{"formula": "AgGa3Al4", "sg": "Imm2", "xc": "r²SCAN", "bare plasma frequency ωpl [eV]": 8.11, "Fermi velocity vF (rms) [×10⁵ m/s]": 11.4, "product of resistivity and mean free path [×10⁻¹⁶ Ω m²]": 9.02, "lowest plasma frequency ωp [eV]": 7.98, "maximum Drude plasma frequency [eV]": 8.35, "ρλ product along the best axis [×10⁻¹⁶ Ω m²]": 8.73}
{"formula": "Co₃RhPt₄", "sg": "Pmma", "xc": "r²SCAN", "bare plasma frequency ωpl [eV]": 4.32, "Fermi velocity vF (rms) [×10⁵ m/s]": 3.55, "product of resistivity and mean free path [×10⁻¹⁶ Ω m²]": 11.2, "lowest plasma frequency ωp [eV]": 3.45, "maximum Drude plasma frequency [eV]": 5.16, "ρλ product along the best axis [×10⁻¹⁶ Ω m²]": 8.22}
{"formula": "Ag₄Br₅Cl₂", "sg": "P1̄", "xc": "r²SCAN+rVV10", "bare plasma frequency ωpl [eV]": 1.45, "Fermi velocity vF (rms) [×10⁵ m/s]": 2.17, "product of resistivity and mean free path [×10⁻¹⁶ Ω m²]": 55.0, "lowest plasma frequency ωp [eV]": 0.62, "maximum Drude plasma frequency [eV]": 1.96, "ρλ product along the best axis [×10⁻¹⁶ Ω m²]": 29.3}
{"formula": "IrPtBi₆", "sg": "C2/m", "xc": "r²SCAN+rVV10", "bare plasma frequency ωpl [eV]": 2.48, "Fermi velocity vF (rms) [×10⁵ m/s]": 3.33, "product of resistivity and mean free path [×10⁻¹⁶ Ω m²]": 30.5, "lowest plasma frequency ωp [eV]": 2.36, "maximum Drude plasma frequency [eV]": 2.57, "ρλ product along the best axis [×10⁻¹⁶ Ω m²]": 29.0}
{"formula": "V₂W₅", "sg": "C2/m", "xc": "r²SCAN", "bare plasma frequency ωpl [eV]": 6.52, "Fermi velocity vF (rms) [×10⁵ m/s]": 7.68, "product of resistivity and mean free path [×10⁻¹⁶ Ω m²]": 9.38, "lowest plasma frequency ωp [eV]": 6.30, "maximum Drude plasma frequency [eV]": 6.71, "ρλ product along the best axis [×10⁻¹⁶ Ω m²]": 9.02}
{"formula": "La₃FeGa₅", "sg": "P6̄2m", "xc": "r²SCAN", "bare plasma frequency ωpl [eV]": 1.57, "Fermi velocity vF (rms) [×10⁵ m/s]": 2.15, "product of resistivity and mean free path [×10⁻¹⁶ Ω m²]": 46.1, "lowest plasma frequency ωp [eV]": 1.49, "maximum Drude plasma frequency [eV]": 1.73, "ρλ product along the best axis [×10⁻¹⁶ Ω m²]": 38.5}
{"formula": "Mg₆PdIn₃", "sg": "P2₁/m", "xc": "r²SCAN", "bare plasma frequency ωpl [eV]": 5.62, "Fermi velocity vF (rms) [×10⁵ m/s]": 8.59, "product of resistivity and mean free path [×10⁻¹⁶ Ω m²]": 14.4, "lowest plasma frequency ωp [eV]": 4.95, "maximum Drude plasma frequency [eV]": 6.12, "ρλ product along the best axis [×10⁻¹⁶ Ω m²]": 12.4}
{"formula": "Zr₄RuN₂", "sg": "Cmcm", "xc": "r²SCAN", "bare plasma frequency ωpl [eV]": 3.14, "Fermi velocity vF (rms) [×10⁵ m/s]": 3.49, "product of resistivity and mean free path [×10⁻¹⁶ Ω m²]": 18.7, "lowest plasma frequency ωp [eV]": 2.72, "maximum Drude plasma frequency [eV]": 3.82, "ρλ product along the best axis [×10⁻¹⁶ Ω m²]": 13.1}
{"formula": "Al", "sg": "I4/mmm", "experiment": "Al (Fm-3m): plasma energy = 12.5 eV (by fitting optical data), product of resistivity and mean free path = 7.6 10⁻¹⁶ Ω m² (single crystal, by Fuchs' model, residual resistivity against thickness)", "xc": "r²SCAN", "bare plasma frequency ωpl [eV]": 13.18, "Fermi velocity vF (rms) [×10⁵ m/s]": 16.5, "product of resistivity and mean free path [×10⁻¹⁶ Ω m²]": 4.77, "lowest plasma frequency ωp [eV]": 12.08, "maximum Drude plasma frequency [eV]": 13.69, "ρλ product along the best axis [×10⁻¹⁶ Ω m²]": 4.44}
{"formula": "EuPtAl₂Ge", "sg": "I4mm", "xc": "r²SCAN", "bare plasma frequency ωpl [eV]": 3.46, "Fermi velocity vF (rms) [×10⁵ m/s]": 4.28, "product of resistivity and mean free path [×10⁻¹⁶ Ω m²]": 18.8, "lowest plasma frequency ωp [eV]": 3.36, "maximum Drude plasma frequency [eV]": 3.52, "ρλ product along the best axis [×10⁻¹⁶ Ω m²]": 18.1}
{"formula": "La₂Pt₁₅Ag₂", "sg": "R3̄m", "xc": "r²SCAN", "bare plasma frequency ωpl [eV]": 3.65, "Fermi velocity vF (rms) [×10⁵ m/s]": 3.78, "product of resistivity and mean free path [×10⁻¹⁶ Ω m²]": 15.3, "lowest plasma frequency ωp [eV]": 3.39, "maximum Drude plasma frequency [eV]": 4.12, "ρλ product along the best axis [×10⁻¹⁶ Ω m²]": 12.1}
{"formula": "LaHfCo", "sg": "P4/nmm", "xc": "r²SCAN", "bare plasma frequency ωpl [eV]": 4.71, "Fermi velocity vF (rms) [×10⁵ m/s]": 4.43, "product of resistivity and mean free path [×10⁻¹⁶ Ω m²]": 10.3, "lowest plasma frequency ωp [eV]": 4.18, "maximum Drude plasma frequency [eV]": 5.63, "ρλ product along the best axis [×10⁻¹⁶ Ω m²]": 7.70}